Hf₂MoSiC₄ in P3m1, +2.25% uniaxial deformation along [11̄00], cell otherwise fixed by GGA-PBEsol (remark: without LO-TO splitting) => highest Γ-point phonon frequency 750 cm-1
Cd₃Zn₄Se₇ in R3 by GGA-PBEsol (remark: without LO-TO splitting) => highest Γ-point phonon frequency 214 cm-1
In₂Ga₃AsBi₄ in R3m by r²SCAN (remark: without LO-TO splitting) => highest Γ-point phonon frequency 202 cm-1
RbZn₂BO₃Cl₂ in R32 by SevenNet-0 (machine-learned potential) (remark: without LO-TO splitting) => highest Γ-point phonon frequency 1211 cm-1
Mg₂CdZnO₄ in P4mm by BLYP (remark: without LO-TO splitting) => highest Γ-point phonon frequency 559 cm-1
FeCo₃Cu₂ in P2/m by r²SCAN (remark: without LO-TO splitting) => highest Γ-point phonon frequency 288 cm-1
Hf₂TiRu₃Fe₃Pb₃ in Imm2 by GGA-PBEsol (remark: without LO-TO splitting) => highest Γ-point phonon frequency 231 cm-1
K₃NbO₄ in Imm2 by r²SCAN (remark: without LO-TO splitting) => highest Γ-point phonon frequency 849 cm-1
Au₂Cu in P4/nmm by WC (remark: without LO-TO splitting) => highest Γ-point phonon frequency 218 cm-1
Sc₄HfTiIr₆ in C2/m by r²SCAN (remark: without LO-TO splitting) => highest Γ-point phonon frequency 294 cm-1
stannite CuMn₂InSe₄, -2.25% (001) biaxial strain, out-of-plane dimension fixed by SevenNet-0 (machine-learned potential) (remark: without LO-TO splitting) => highest Γ-point phonon frequency 208 cm-1
Cd₃Sn₃Se₂Te₄ in C2/m by PET-MAD-S 1.6 (machine-learned potential) (remark: without LO-TO splitting) => highest Γ-point phonon frequency 134 cm-1
ordered BaSn₀.₅Ge₀.₅ in Amm2, +1.5% equibiaxial strain in (001) by MACE-MPA-0 (machine-learned potential) (remark: without LO-TO splitting) => highest Γ-point phonon frequency 139 cm-1
wurtzite InAs, uniaxially strained by +1.6% along [0001] by GGA-PBEsol (remark: without LO-TO splitting) => highest Γ-point phonon frequency 209 cm-1 [measured: InAs (P63mc): highest zone-centre phonon = 217.2 cm⁻¹ (nanostructure, 78 K, Raman scattering)]
ScRh₂NiB in P4/mmm, +1.5% equibiaxial strain in (110) by HSE (remark: without LO-TO splitting) => highest Γ-point phonon frequency 554 cm-1
TaMoCSe₂ in P3m1 by HSE06+D3(BJ) (remark: without LO-TO splitting) => highest Γ-point phonon frequency 680 cm-1
Rb3Li2I5 in Imm2, on the lattice of Cs3Li2I5 by r²SCAN (remark: without LO-TO splitting) => highest Γ-point phonon frequency 286 cm-1
MgCdZn2S4 in R3m by r²SCAN (remark: without LO-TO splitting) => highest Γ-point phonon frequency 383 cm-1
Ba4SeTe3 in Pmmm, at 1.5 GPa by r²SCAN (remark: without LO-TO splitting) => highest Γ-point phonon frequency 127 cm-1
SrSnS3 in Pnma, on the lattice of CaSnS3 by GGA-PBEsol (remark: without LO-TO splitting) => highest Γ-point phonon frequency 354 cm-1
ZrPtCoAl in F4̄3m by vdW-DF2 (remark: not the ground state; without LO-TO splitting) => highest Γ-point phonon frequency 224 cm-1
In₄N₂PAs in Pm by PET-OMAD-S (machine-learned potential) (remark: without LO-TO splitting) => highest Γ-point phonon frequency 484 cm-1
CaMgLa₂ in Fm3̄m by GGA-PBEsol (remark: without LO-TO splitting) => highest Γ-point phonon frequency 181 cm-1
Ta₄ZrRh in P4/mmm by PET-OMat-S (machine-learned potential) (remark: without LO-TO splitting) => highest Γ-point phonon frequency 183 cm-1
Mg3Au2In in P4/mmm by MACE-MPA-0 (machine-learned potential) (remark: without LO-TO splitting) => highest Γ-point phonon frequency 244 cm-1
MgFeF₆ in R3̄, +2.4% equibiaxial strain in (0001) by GGA-PBEsol (remark: without LO-TO splitting) => highest Γ-point phonon frequency 617 cm-1
ordered In₀.₅Al₀.₅Ge in P4/mmm, lattice fixed to that of InAlSn₂ by HSE (remark: doubtful: it relaxed to a cell whose proportions differ from the given one's by over 8%; without LO-TO splitting) => highest Γ-point phonon frequency 215 cm-1
KInO₂ in R3̄m by HSE (remark: without LO-TO splitting) => highest Γ-point phonon frequency 495 cm-1
SnSe₂ in Pbcn by GGA-PBEsol (remark: without LO-TO splitting) => highest Γ-point phonon frequency 203 cm-1
WMoRhPt in Pmmm by MACE-MPA-0 (machine-learned potential) (remark: without LO-TO splitting) => highest Γ-point phonon frequency 176 cm-1
CuSnSbTe in R3m by GGA-PBEsol (remark: without LO-TO splitting) => highest Γ-point phonon frequency 197 cm-1
MgS in P4₂/mnm by r²SCAN (remark: without LO-TO splitting) => highest Γ-point phonon frequency 368 cm-1 [measured: MgS (Fm-3m): highest zone-centre phonon = 240 cm⁻¹ (infrared spectroscopy)]